Simulation summary

crystal, space group, method, remark, volume [Å³/atom], lab value
antiperovskite InMn3C, Pm-3m, WC, doubtful, 11.6, -
S (sulfur), Pmma, DFT (LDA), -, 17.0, "S (Fddd): volume = 26.15 Å³/atom (293 K, diffraction)"